Within PET-MAD-S 1.6 (machine-learned potential), W2Mo5N7 in #187 (+1% isotropic strain within the (0001) plane) is found to have an E(ε) − E(0) of 3.224 meV/atom and an average in-plane stress (tensile positive) of 4.897 GPa.

TaVNb2O10 in P1 (-4.5% biaxial strain in the (010) plane, other dimensions held) was studied in GGA-PBE, where its E(ε) − E(0) equals 55.49 meV/atom and its average in-plane stress (tensile positive) equals -13.06 GPa.

beta-H2NiO2 was studied in vdW-DF-C09, where its maximum local spin moment equals 1.581 Bohr magnetons. In experiments on H2NiO2 (P-3m1), the ordered moment is 2 μB (beta, brucite type, powder, for Ni, neutron diffraction).

Within GGA-PBEsol, Pb2SnTiO6 in #99 (input geometry with Cm symmetry) is found to have a mass per unit volume of 8.533 g/cm3, an average nearest-neighbor distance of 2.048 Å, a length of lattice vector a of 5.616 Å, a c-axis lattice parameter of 4.177 Å and a shortest interatomic distance involving Pb of 2.543 Å.